First-principles data

We ran r2SCAN on MoCo3B2 (P6/mmm) (in the NbCo3B2 lattice) and found that its nearest-neighbor distance averaged over all atoms is 2.139 angstrom and its average Mo-site bond length (20 nearest neighbors) is 2.809 angstrom. When Nb6Co5Cu (Immm) is calculated with PBEsol, the density is 8.928 g/cm3, the nearest-neighbor distance averaged over all atoms is 2.631 angstrom, the lattice parameter a is 4.317 angstrom, the b is 6.085 angstrom, the lattice parameter c is 12.97 angstrom and the average first-shell bond length around the Nb site is 2.724 angstrom. We ran PBEsol on MnFeNi6 (P4/mmm) (at 2 GPa) and found that its lattice parameter a is 3.486 angstrom, its lattice parameter c is 13.98 angstrom, its density is 9.049 g/cm3, its nearest-neighbor distance averaged over all atoms is 2.454 angstrom, its minimum distance from Ni to its nearest neighbors is 2.442 angstrom and its longest Ni bond length in the first coordination shell is 2.495 angstrom. We ran PBEsol+DMFT on VTe2 (P6_3mc) (+2.25% biaxial strain parallel to (0001)) and found that its largest long-lived d-shell local moment in the paramagnetic state is 1.008 μ_B, its instantaneous d-shell moment (maximum over sites) is 2.136 μ_B and its quasiparticle mass renormalization is 1.992. We ran PBEsol on In2Al3N3P2 (R3m) and found that its calculated E_g is 0.0 eV. We ran PET-OMat-S (machine-learned potential) on RuCo4NiIn2 (R-3m) and found that its lowest zone-centre optic mode frequency (negative when imaginary) is 71.03 1/cm. We ran r2SCAN on NbNiMo4 (Cmmm) and found that its θ_D from the mean sound velocity is 374.6 K. When YBiO4 (I4_1/amd) is calculated with MACE-MPA-0 (machine-learned potential) (remark: without LO-TO splitting), the maximum zone-center phonon frequency (no LO-TO splitting) is 600 1/cm. We ran LDA on UIr2Si2 (P4/nmm) (remark: not the ground state) and found that its calculated E_g is 0.0 eV. Experiment gives it a band gap of 0 eV (CaBe2Ge2 type, a metal, no gap). When Ta2Hf5 (C2/m) is calculated with SevenNet-0 (machine-learned potential), the ΔE_f is 0.1 eV atom⁻¹. We ran r2SCAN on MgWMn2B4 (Pmmm) (in the MgCrMn2B4 lattice) and found that its nearest-neighbor distance averaged over all atoms is 1.967 angstrom and its average W-site bond length (12 nearest neighbors) is 2.303 angstrom. When LiSr2AuO4 (P4/mmm) (-2% biaxial strain parallel to (001)) is calculated with r2SCAN (remark: doubtful), the electron effective mass m* is 1.14 mₑ. When ZrPtSi3 (P2/m) (in the ZrNiSi3 lattice) is calculated with r2SCAN, the density of electronic states g(E) within roughly 0.2 eV on either side of the Fermi level is 0.201 states/eV per atom. When In5GaSe6 (Cm) (+2% biaxial strain parallel to (001)) is calculated with N12-SX, the calculated E_g is 0.9 eV. We ran PBEsol on BeFeSi (I4mm) and found that its B_0 is 213 GPa. We ran LDA on CdY2GaO (P4/mmm) and found that its cell volume per atom is 19 Å³ per atom. We ran GAM on SnGe4Se5 (C2/m) (uniaxial [100] strain of +0.5%) and found that its cell volume per atom is 27 Å³ per atom. We ran PBEsol+SOC on CuSn2 (Fm-3m) and found that its calculated E_g is 0.0 eV. When Te (P4_1) is calculated with TASK, the calculated E_g is 0.5 eV. Experimentally, Te (P3221) has a band gap of 0.33 eV. When Hf2NbSb (P4/mmm) is calculated with MS-B86bl, the density of electronic states g(E) within roughly 0.2 eV on either side of the Fermi level is 0.623 states/eV per atom and the mean Fermi velocity ⟨v_F⟩ is 4.292 10⁵ m/s. We ran vdW-DF-C09 on Pd5Ag2Se (I4mm) and found that its ΔE_f is -0.1 eV atom⁻¹. When CoNiPt2 (P-1) is calculated with r2SCAN, the ΔE_f is -0.1 eV atom⁻¹. When PdCu2Ag (P4/mmm) is calculated with EAM (force field), the lowest zone-centre optic mode frequency (negative when imaginary) is 110.5 1/cm. We ran rSCAN on Rb2NbBr6 (Fm-3m) and found that its density of electronic states g(E) within roughly 0.2 eV on either side of the Fermi level is 1.108 states/eV per atom. When MnRh2Al4 (R-3m) is calculated with PET-OMat-S (machine-learned potential), the cell volume per atom is 15 Å³ per atom. We ran EAM (force field) on Cu7Pb (I4/mmm) (in the Fe7Pb lattice) (remark: doubtful: a control may not isolate what it is meant to, or may not be quite as described) and found that its elastic constant C44 is 24.50 GPa. When GaAl2PAs2 (Imm2) (-3% biaxial strain in the (100) plane, other dimensions held) is calculated with PBEsol, the total (electronic + ionic) dielectric constant is 12. We ran PET-OMat-S (machine-learned potential) on Co4Pd (I4/mmm) and found that its lowest zone-centre optic mode frequency (negative when imaginary) is 107.4 1/cm. When ZnSiO3 (R3c) is calculated with RPA@r²SCAN (remark: doubtful: it includes the strain energy of another functional's geometry), the ΔE_f is -2.4 eV atom⁻¹. In the lab, ZnSiO3 (phase not stated) shows a formation enthalpy of -1262 kJ/mol. When Ca6In2O (Fm-3m) is calculated with HSE03, the lowest zone-centre optic mode frequency (negative when imaginary) is 24.36 1/cm. We ran HSE06 on Ir3Pt2Al5 (P4/mmm) (-2% biaxial strain parallel to (001)) and found that its density of electronic states g(E) within roughly 0.2 eV on either side of the Fermi level is 0.180 states/eV per atom. When Ag2Ni2TeO6 (C2/m) is calculated with HSE06 (remark: doubtful), the calculated E_g is 1.3 eV.